MgZn₂O₃ (I4̄m2) by DD-RSH-CAM → computed smallest direct gap 4.678 eV [expt.: MgZn2O3 (alloy, P63mc): band gap = 3.99 eV (film, optical transmission)]
PtSb₂ (Fm3̄m) by rev-vdW-DF2 (remark: doubtful) → mean Fermi velocity 7.133 10⁵ m/s
KCoO₂ (P4/nmm), -1% (001) biaxial strain by PBEsol (remark: not the ground state) → net moment 1.00 μB per atom
Ba₃Sc₄O₉ (R3̄m) by LDA → hole mass (harmonic mean over directions) 1.216 m_e